DFT results

* NbHfO4 (space group P-4m2): PBEsol near-Fermi-level density of states (DOS, window half-width ≈ 0.2 eV) 0.649 states/eV per atom, Hill-averaged shear modulus GH 70.70 GPa, VRH Young's modulus 190.9 GPa, C11 427.2 GPa, C12 233.3 GPa, C13 80.59 GPa
* rocksalt chromium nitride: SevenNet-0 (machine-learned potential) (remark: not the ground state) C11 256.6 GPa, C12 119.2 GPa, C44 -26.60 GPa; vs experimental value: CrN (Fm-3m): C11 540 GPa (film, X-ray diffraction strain analysis of a polycrystalline coating)
* ordered PtIn1.5Al0.5 (space group Cmmm), ε_biax = -4.5% in the (001) plane: PBEsol (remark: doubtful) strain energy Es 46.91 meV per atom
* NdSe (space group Fm-3m), on the lattice of NdTe: LDA (VWN) mean Fermi speed 0.282 10⁵ m/s, near-EF spin polarization 97.25 %, highest spin moment of any atom 3.609 μB; vs experimental value: unstrained NdSe (cubic, Fm-3m): ordered moment 1.57 μB (for Nd, 4.2 K)
* Ga3InY2N6 (space group P31m), ε_biax = -2% in the (0001) plane: PET-MAD-S 1.6 (machine-learned potential) volume 14.0 Å3/atom
* FeNi2 (space group Cmmm): PBE near-Fermi-level density of states (DOS, window half-width ≈ 0.2 eV) 0.833 states/eV per atom, near-EF spin polarization -62.25 %, highest spin moment of any atom 2.756 μB
* κ-AlFe3C (space group Pm-3m), uniaxial strain ∥ [001]: +1.5%: PET-OMat-S (machine-learned potential) volume 10.5 Å3/atom
* PtZrSb2Cl2 (space group P2/m): r²SCAN (remark: doubtful) near-Fermi-level density of states (DOS, window half-width ≈ 0.2 eV) 0.241 states/eV per atom